DFT results

When 8H-ZnS (under biaxial strain of +2.4% in the (0001) plane, other dimensions fixed) is calculated with TPSS, the computed minimum direct band gap is 2.117 eV. As measured, unstrained ZnS (8H, P63mc) has a band gap of 3.83 eV. We ran LDA on ordered W0.5Mo0.5O3 [P4mm] (biaxially strained by -0.5% in the (001) plane) (remark: doubtful: the gap is so narrow that the bands may be crossed or inverted) and found that its computed minimum direct band gap is 0.110 eV. We ran LDA on Pb2Zn5S6Se [R3m] and found that its computed minimum direct band gap is 0.792 eV. We ran HSE06@PBE on Li7TaO6 [R3] (uniaxial strain ε = +4.5% along [0001]) and found that its computed minimum direct band gap is 6.687 eV. When BaSnZr2O6 [Pmm2] (biaxially strained by -0.5% in the (001) plane) is calculated with PBE0@PBE, the computed minimum direct band gap is 4.926 eV. We ran PBEsol on ZrTiO4 [C2/m] (+0.75% biaxial strain in the (010) plane) and found that its computed minimum direct band gap is 3.437 eV. Measurements on unstrained ZrTiO4 (alloy, Pbcn) find a band gap of 3.65 eV (diffuse reflectance at room temperature). We ran r2SCAN+rVV10 on HfZr2O6 [C2] (+1.2% uniaxial strain along [100]) and found that its computed minimum direct band gap is 4.978 eV. When Cs2Sn2Cl3Br3 [P-4m2] is calculated with r2SCAN, the computed minimum direct band gap is 0.603 eV. When CsSnCl1.5Br1.5 (alloy, Pm-3m) is measured, the band gap is 2.26 eV (diffuse reflectance). We ran HSE06@PBE on wurtzite MgTe [P63mc] (-1.5% biaxial strain in the (0001) plane) and found that its computed minimum direct band gap is 3.287 eV. Experiment gives unstrained MgTe (β, wurtzite, P63mc) a band gap of 3.49 eV (direct). When CuInCl4 [Cmmm] (at 6 GPa) is calculated with HSE06, the computed minimum direct band gap is 1.287 eV. We ran HSE06 on a sheet of SnSe (on the lattice of GeSe) and found that its computed minimum direct band gap is 1.467 eV. We ran HSE06 on a free-standing 2D crystal of ordered CdS0.5Se0.5 (at the lattice parameters of Sn2SSe) and found that its computed minimum direct band gap is 1.899 eV. We ran LDA on a free-standing 2D crystal of AlN (uniaxially strained by +1.6% along a shortest lattice vector, transverse dimensions unchanged) and found that its computed minimum direct band gap is 3.558 eV. When cubic diamond (C) (biaxially strained by +0.5% in the (111) plane) is calculated with GW (G0W0 from PBE), the computed minimum direct band gap is 7.340 eV. Experimentally, unstrained C (Fd-3m) has a smallest direct gap of 7.3 eV (ultraviolet reflectance with Kramers-Kronig analysis). We ran vdW-DF-C09 on In3AlP2As2 [Cm] (biaxially strained by -1% in the (001) plane) and found that its computed minimum direct band gap is 0.725 eV. We ran rev-vdW-DF2 on Sn2S3Se [P3m1] and found that its computed minimum direct band gap is 0.964 eV.